First-principles data

DFT-PBEsol run on IrCaP, (100)-oriented film, ≈8-Å-thick layer, indices in the ordered crystal's lattice basis finished: length of lattice vector a = 4.132 Å, lattice parameter b = 13.21 Å, average nearest-neighbor distance = 2.466 Å, geometric thickness (center to center of the outermost atoms) = 6.793 Å
DFT (r2SCAN) run on Ir6NbTi5 (Immm) finished: length of lattice vector a = 4.186 Å, lattice parameter b = 7.019 Å, lattice constant c = 12.24 Å
r2SCAN+rVV10 run on ordered Sn0.5Ge0.5O (P4/nmm), substitutional In on the Sn site, site fraction 1/8 finished: length of lattice vector a = 3.669 Å, lattice constant c = 9.079 Å, mean dopant–neighbour distance over the 4 closest atoms = 2.229 Å, lattice volume change on a per-atom basis = -0.700 %
DFT (r2SCAN) run on Pb3Se2Br2 (P-1) finished: length of lattice vector a = 4.363 Å, lattice parameter b = 7.539 Å, lattice constant c = 7.956 Å, ρ_calc = 6.353 g/cm³, average nearest-neighbor distance = 2.964 Å, mean interatomic distance between selenium and its 5 nearest neighbouring atoms = 3.015 Å; vs expt.: Pb3Se2Br2 (cubic): density = 7.707 g/cm³ (X-ray density)
DFT (r2SCAN) run on Sr2CaLaIr (P4/mmm), Au substituting for Ir, 1 in 6 finished: length of lattice vector a = 6.092 Å, lattice constant c = 5.569 Å, mean dopant–neighbour distance over the 6 closest atoms = 3.081 Å, lattice volume change on a per-atom basis = 2.037 %
DFT (r2SCAN) run on PbSe3 (Pnma), P substituting for Se (2-fold site), 1 in 24 finished: length of lattice vector a = 8.693 Å, lattice parameter b = 7.563 Å, lattice constant c = 7.169 Å, mean dopant–neighbour distance over the 2 closest atoms = 2.251 Å, lattice volume change on a per-atom basis = -1.250 %
DFT (r2SCAN) run on SrY2Al9 (R-3m), K substituting for Sr, 1 in 4 finished: length of lattice vector a = 5.654 Å, lattice constant c = 26.32 Å, mean dopant–neighbour distance over the 20 closest atoms = 3.521 Å, lattice volume change on a per-atom basis = 0.101 %
rVV10 run on ordered W0.25Mo0.75S0.25Se1.75 (P3m1), substitutional Bi on the Mo site (site 1 of 3), site fraction 1/12 finished: length of lattice vector a = 3.375 Å, lattice constant c = 26.12 Å, mean dopant–neighbour distance over the 6 closest atoms = 2.825 Å, lattice volume change on a per-atom basis = 2.317 %
DFT (r2SCAN) run on Ga2MoTa2 (P4/mbm) finished: length of lattice vector a = 6.727 Å, lattice constant c = 3.532 Å, ρ_calc = 12.41 g/cm³, average nearest-neighbor distance = 2.535 Å, mean interatomic distance between gallium and its 9 nearest neighbouring atoms = 2.637 Å
DFT (r2SCAN) run on NiSe (P4_2/mnm) finished: length of lattice vector a = 6.422 Å, lattice constant c = 3.638 Å, ρ_calc = 6.094 g/cm³, average nearest-neighbor distance = 2.282 Å, shortest interatomic contact = 2.282 Å; vs expt.: NiSe (phase not stated): density = 7.2 g/cm³ (300 K)
DFT (r2SCAN) run on InNi4Pd (F-43m), substitutional Al on the In site, site fraction 1/4 finished: length of lattice vector a = 6.680 Å, mean dopant–neighbour distance over the 16 closest atoms = 2.766 Å, lattice volume change on a per-atom basis = -1.550 %
DFT-PBEsol run on In3S4 (I4_1/amd), substitutional Mg on the In site (6-fold site), site fraction 1/12 finished: length of lattice vector a = 7.732 Å, lattice constant c = 10.92 Å, mean dopant–neighbour distance over the 6 closest atoms = 2.608 Å, lattice volume change on a per-atom basis = -1.526 %
DFT (r2SCAN) run on SnCd2O4 (Pbam), substitutional Zr on the Sn site, site fraction 1/4 finished: length of lattice vector a = 5.578 Å, lattice parameter b = 9.984 Å, lattice constant c = 3.211 Å, mean dopant–neighbour distance over the 6 closest atoms = 2.116 Å, lattice volume change on a per-atom basis = 0.683 %
r2SCAN+D3(BJ) run on β-As2Te3 (R-3m), Rh substituting for Te (6-fold site), 1 in 21 finished: length of lattice vector a = 4.136 Å, lattice constant c = 26.74 Å, mean dopant–neighbour distance over the 6 closest atoms = 2.503 Å, lattice volume change on a per-atom basis = -5.963 %
DFT (r2SCAN) run on AlCr3FeMgO8 (R3m) (remark: not the ground state) finished: length of lattice vector a = 5.895 Å, lattice constant c = 14.25 Å
hybrid DFT (HSE06) run on GeSi5 (P2/c) finished: length of lattice vector a = 5.476 Å, lattice parameter b = 5.476 Å, lattice constant c = 8.656 Å, ρ_calc = 2.874 g/cm³, average nearest-neighbor distance = 2.363 Å, interaxial angle β in the conventional cell = 108.4 deg
DFT (r2SCAN) run on Zn4CuHf (Cmmm) finished: length of lattice vector a = 4.225 Å, lattice parameter b = 7.322 Å, lattice constant c = 5.760 Å, ρ_calc = 9.386 g/cm³, average nearest-neighbor distance = 2.571 Å, mean interatomic distance between copper and its 14 nearest neighbouring atoms = 2.804 Å
hybrid DFT (HSE06) run on AlBN2 (R3m) finished: length of lattice vector a = 2.841 Å, lattice constant c = 13.95 Å
DFT (r2SCAN) run on PdLi2TeO6 (R3), substitutional As on the Te site, site fraction 1/4 finished: length of lattice vector a = 5.087 Å, lattice constant c = 14.22 Å, mean dopant–neighbour distance over the 6 closest atoms = 1.840 Å, lattice volume change on a per-atom basis = -1.809 %
DFT-PBEsol run on CuNi4Pt5 (P4/mmm), substitutional Ga on the Pt site (site 1 of 3), x_Ga = 20% finished: length of lattice vector a = 2.712 Å, lattice constant c = 17.25 Å, mean dopant–neighbour distance over the 12 closest atoms = 2.536 Å, lattice volume change on a per-atom basis = -1.883 %
DFT (r2SCAN) run on MoCuO4-III (P-1) (remark: not the ground state) finished: length of lattice vector a = 4.746 Å, lattice parameter b = 4.858 Å, lattice constant c = 5.874 Å, ρ_calc = 5.562 g/cm³, average nearest-neighbor distance = 1.834 Å, shortest interatomic contact = 1.756 Å; vs expt.: a = 4.737, b = 4.872, c = 5.864 Å (crystal structure determination, on the paper's own axes)
DFT (r2SCAN) run on W2CuCaO8 (P-1), substitutional F on the O site (site 4 of 4), site fraction 1/32 finished: length of lattice vector a = 4.893 Å, lattice parameter b = 5.994 Å, lattice constant c = 6.093 Å, average distance from the dopant site to its nearest neighbor = 2.099 Å, lattice volume change on a per-atom basis = 0.869 %
DFT (r2SCAN) run on CaNiN (P42/mmc), Cu substituting for Ni, 1 in 8 finished: length of lattice vector a = 3.557 Å, lattice constant c = 6.971 Å, mean dopant–neighbour distance over the 2 closest atoms = 1.818 Å, lattice volume change on a per-atom basis = 0.890 %
hybrid DFT (HSE06) run on H3GaNF3 (C2) finished: length of lattice vector a = 5.465 Å, lattice parameter b = 9.931 Å, lattice constant c = 5.470 Å
DFT (r2SCAN) run on CoRuHfSc (P4mm) finished: length of lattice vector a = 3.192 Å, lattice constant c = 6.353 Å
DFT (r2SCAN) run on ordered Ga0.4Al0.6N (Imm2), substitutional Cd on the Ga site, site fraction 1/10 finished: length of lattice vector a = 3.129 Å, lattice parameter b = 15.73 Å, lattice constant c = 4.450 Å, mean dopant–neighbour distance over the 4 closest atoms = 2.172 Å, lattice volume change on a per-atom basis = 1.455 %
DFT-PBEsol run on Fe3Ge (Cmcm) finished: length of lattice vector a = 5.077 Å, lattice parameter b = 8.793 Å, lattice constant c = 4.160 Å, ρ_calc = 8.588 g/cm³, average nearest-neighbor distance = 2.493 Å, mean interatomic distance between germanium and its 12 nearest neighbouring atoms = 2.552 Å
DFT (r2SCAN) run on ZnPd4La (Cmmm) finished: length of lattice vector a = 5.551 Å, lattice parameter b = 8.748 Å, lattice constant c = 4.466 Å
DFT (r2SCAN) run on ordered MoAs0.75P0.25 (Pm) finished: length of lattice vector a = 5.956 Å, lattice parameter b = 3.349 Å, lattice constant c = 6.352 Å
DFT (r2SCAN) run on MoAl4 (Cm), Ga substituting for Al (site 6 of 7), 1 in 24 finished: length of lattice vector a = 5.242 Å, lattice parameter b = 17.71 Å, lattice constant c = 5.200 Å, mean dopant–neighbour distance over the 12 closest atoms = 2.853 Å, lattice volume change on a per-atom basis = 0.138 %
DFT (r2SCAN) run on Cd2Si (Fm-3m) finished: length of lattice vector a = 6.421 Å, ρ_calc = 6.345 g/cm³, average nearest-neighbor distance = 2.780 Å, mean interatomic distance between cadmium and its 4 nearest neighbouring atoms = 2.780 Å
DFT (r2SCAN) run on BeO (Pm-3n), substitutional F on the O site, site fraction 1/24 finished: length of lattice vector a = 4.663 Å, mean dopant–neighbour distance over the 4 closest atoms = 1.816 Å, lattice volume change on a per-atom basis = 1.361 %